First-principles data

ZnCaSiGeN4 (I-4, #82)
functional: DFT-HSE06
volume per atom: 11.9 Å³ per atom

Ga2AlIn3P3Sb3 (P31m, #157), P31m configuration, 33% heteroatomic pairs
functional: DFT-HSE06
formation energy from the elements: -0.29 eV per atom

Ga3AgAsPSe2 (P2, #3), P2 site ordering
functional: DFT-PBEsol
volume per atom: 22.8 Å³ per atom

Pt2MoW (Cmmm, #65)
functional: EAM (force field)
remark: without LO-TO splitting
highest-frequency Γ mode without LO–TO splitting: 177 cm^-1

NiPt5As (P4/mmm, #123)
functional: DFT-r2SCAN
formation energy from the elements: -0.14 eV per atom

C4H6O2Te2 (P-1)
functional: rVV10
lowest zone-center optical phonon frequency (negative if imaginary): 38.64 cm^-1

BiGa2FeO6 (R3)
functional: DFT-PBEsol
remark: not the ground state
total magnetic moment per atom: 0.50 μB/atom

C12H16NiO2S8 (P-1, #2)
functional: HISS
calculated band gap Eg: 0.86 eV

Ba2SeH2 (I4/mmm), +0.8% uniaxial strain along [100]
functional: DFT-r2SCAN
electron effective mass: 0.50 m₀

ZrTa2Ti3Sn3 (Amm2)
functional: DFT-r2SCAN
bulk modulus: 139 GPa

Fe4WMoTi6 (I4/mmm, #139)
functional: DFT-r2SCAN
formation energy from the elements: -0.11 eV per atom

PbTe2 (Pa-3, #205)
functional: DFT-r2SCAN
VRH Poisson's ratio: 0.395
speed of sound (longitudinal, polycrystalline): 2.534 km/s
transverse acoustic velocity vT in polycrystalline form: 1.056 km/s
ΘD (elastic): 105.2 K

CoCaS2O8 (C2/m, #12), uniaxially strained by -0.5% along [100]
functional: BEEF-vdW
largest on-site spin moment: 2.664 Bohr magnetons

tetragonal TlSe
functional: DFT-HSE06
calculated direct gap Eg,dir: 1.268 eV
measured: smallest direct gap = 0.99 eV (in the basal plane, polarised optical measurement)

NiCaF6 (R-3, #148), under biaxial strain of +3.6% in the (11-20) plane
functional: DFT-PBEsol
volume per atom: 13.3 Å³ per atom

InSbO4 (Cmcm, #63)
functional: DFT-PBEsol
Voigt–Reuss–Hill shear modulus: 24.74 GPa
Young's modulus E in the Hill approximation: 65.13 GPa
VRH Poisson's ratio: 0.316
speed of sound (longitudinal, polycrystalline): 4.004 km/s
transverse acoustic velocity vT in polycrystalline form: 2.076 km/s

AlMg2SbN4 (Pmn21, #31), uniaxially strained by +1.5% along [001]
functional: DFT-PBEsol
calculated band gap Eg: 1.58 eV

PdGeS (Pca21), +1.5% biaxial strain in the (010) plane, other dimensions held
functional: DFT-HSE06
average nearest-neighbor distance: 2.362 angstrom
minimum distance from Ge to its nearest neighbors: 2.303 angstrom
d_max from Ge to its first coordination shell: 2.502 angstrom

AgF2 (Immm), +4.5% biaxial strain in the (010) plane
functional: rev-vdW-DF2
density of electronic states g(E) within roughly 0.2 eV on either side of the Fermi level: 0.706 states/eV per atom
⟨vF⟩: 1.864 10⁵ m/s
strain energy: 19.21 meV atom⁻¹
mean in-plane normal stress in the tension-positive convention: 4.665 GPa

SnLiRbF6 (P312, #149)
functional: DFT-HSE06
volume per atom: 17.3 Å³ per atom

Mo3PbO8 (Immm)
functional: r2SCAN+rVV10
density of electronic states g(E) within roughly 0.4 eV on either side of the Fermi level: 0.274 states/eV per atom
spin polarisation in the vicinity of the Fermi level: 80.96 %
largest on-site spin moment: 1.532 Bohr magnetons

Cr3Al4Ga4 (Cm)
functional: optB88-vdW
remark: doubtful: it includes the strain energy of another functional's geometry
formation energy from the elements: -0.04 eV per atom

As4GeS8 (F-43m, #216), under 1.5 GPa pressure
functional: DFT-PBEsol
optical transition energy (median): 3.479 eV

Cu5Pt2Ni (Pmmm, #47)
functional: PET-OMat-S (machine-learned potential)
volume per atom: 12.8 Å³ per atom

W4Al (I4/m, #87)
functional: DFT-PBEsol
elastic stiffness constant C33: 427.2 GPa
elastic stiffness constant C44: 157.0 GPa
VRH Poisson's ratio: 0.291
speed of sound (longitudinal, polycrystalline): 5.194 km/s
transverse acoustic velocity vT in polycrystalline form: 2.822 km/s
ΘD (elastic): 376.2 K

Rb2Na2Pb4SbAs3 (Cm)
functional: DFT-HSE06
minimum distance from Pb to its nearest neighbors: 2.801 angstrom
d_max from Pb to its first coordination shell: 2.987 angstrom

Hf4AlC2Se (P-6m2), +0.75% biaxial strain in the (0001) plane
functional: PET-MAD-S 1.6 (machine-learned potential)
volume per atom: 16.3 Å³ per atom

Ga4Te2SeS (R3m, #160)
functional: r2SCAN+rVV10
harmonic mean of the directional hole effective masses: 0.307 m₀

Sn4Ti6Zr (R-3m, #166), under biaxial strain of +2% in the (0001) plane, other dimensions fixed
functional: DFT-PBEsol
density of electronic states g(E) within roughly 0.4 eV on either side of the Fermi level: 1.096 states/eV per atom
strain energy: 11.84 meV atom⁻¹
mean in-plane normal stress in the tension-positive convention: 5.006 GPa

Ca5Pb4Al (P4/mmm), at 2 GPa
functional: r2SCAN+rVV10
volume per atom: 27.2 Å³ per atom

Cd3HgSeTe3 (Cm, #8)
functional: DFT-PBEsol
formation energy from the elements: -0.35 eV per atom

C12H12N2Te2 (P-1, #2)
functional: r2SCAN-L
calculated direct gap Eg,dir: 1.458 eV